Calculated properties

Formula; Space group; Case; Theory; Remark; Result; measured
zinc-blende AlAs; F-43m; +2.25% shear strain between [110] and [001]; LDA (VWN); -; calculated band-gap energy 1.26 eV; unstrained AlAs (F-43m): band gap 2.16 eV
In2PAs; #156; biaxially strained by +3% in the (0001) plane, cell otherwise fixed; HSEsol; -; calculated direct gap E_g,dir 0.310 eV; -
antiperovskite ZnCo3C; -; -; DFT (PBEsol); -; "elastic constant C44 97.64 GPa; largest local spin magnetic moment μ_spin 0.368 μB; VRH Poisson's ratio 0.283; longitudinal sound velocity v_l (polycrystalline) 7.022 km/s; v_t (polycrystal) 3.863 km/s; θ_D from the mean sound velocity 594.8 K"; -
TaNb5As2P4; #44; ε_[001] = -1%, uniaxial; DFT (PBEsol); -; calculated band-gap energy 0.00 eV; -
GST-124; -; 2D form, isotropic in-plane strain of -0.75%; DFT (PBEsol); doubtful; electron affinity 4.06 eV; -
InGaN2; P3m1; -; PW91; -; volume per atom 13.8 Å³ per atom; -
NiAl; R-3m; started as C2/m; PET-OMAD-S (machine-learned potential); -; "elastic constant C44 56.99 GPa; total energy with respect to the CuPt structure type 0.240 meV/atom; VRH Poisson's ratio 0.307; longitudinal sound velocity v_l (polycrystalline) 6.121 km/s; v_t (polycrystal) 3.230 km/s; θ_D from the mean sound velocity 466.7 K"; NiAl (Pm-3m): Poisson's ratio 0.307
Fe-Pt compound Fe5Pt2; #12; -; DFT (PBEsol); -; volume per atom 12.7 Å³ per atom; -
zirconium titanium tin sulfide ZrTiSn2S8; #12; (001)-plane biaxial strain: -1.2%; HSE03; -; calculated direct gap E_g,dir 0.850 eV; -
barium manganese antimonide BaMnSb2; #139; ε_[001] = -0.75%, uniaxial; DFT (PBEsol); -; strain averaged over the two transverse directions 0.212 %; -
cobalt thallium nitride Co3TlN; #221; magnetic ordering: ferromagnetic; vdW-DF; -; "density of states within about 0.4 eV of the Fermi energy 0.945 states/eV per atom; spin polarisation of the electronic states near the Fermi level -49.64 %; largest local spin magnetic moment μ_spin 0.989 μB"; -
CuSbSe2; R3m; at 0.5 GPa; DFT (PBE); -; "a-axis lattice constant 4.144 Å; unit-cell parameter c 21.39 Å; mass density 5.377 g/cc; nearest-neighbor distance averaged over all atoms 2.525 Å; d_min(Cu–first shell) 2.409 Å; maximum distance from Cu to its first-shell neighbors 2.512 Å"; -